First-principles data

DFT (PBEsol) predicts that Hg [P6/mmm] has a mean density of states in a window of roughly ±0.2 eV centred on EF of 0.194 states/eV per atom and an average Fermi velocity of 11.37 10⁵ m/s.
GW (G0W0@PBE) predicts that ScGa3N4 [P-6m2] (under 4.5 GPa pressure) has a calculated lowest direct bandgap of 1.918 eV.
PET-OMat-S (machine-learned potential) gives MnNi2CoB2 [Cm] a cell volume per atom of 9 Å3/atom.
PW91 gives Sb2PCl [P3m1] (at 1.5 GPa) (remark: doubtful) a mean density of states in a window of roughly ±0.4 eV centred on EF of 0.339 states/eV per atom.
DFT (PBEsol) predicts that Zn3S2Se [I-4m2] (biaxial ε∥ = -1%, (001) plane) has a cell volume per atom of 20 Å3/atom.
hybrid DFT (HSE06) gives CuZn2ScSe4 [I-42m] (biaxial ε∥ = -3%, (001) plane) a calculated band gap of 2.4 eV.
HSE06@PBE predicts that InGaAlN3 [Imm2] (biaxial ε∥ = +3.6%, (001) plane) has a calculated band gap of 2.3 eV.
DFT (PBEsol) gives D03 Fe3Si a cell volume per atom of 11 Å3/atom. As measured, it has a volume of 11.34 Å³/atom (diffraction).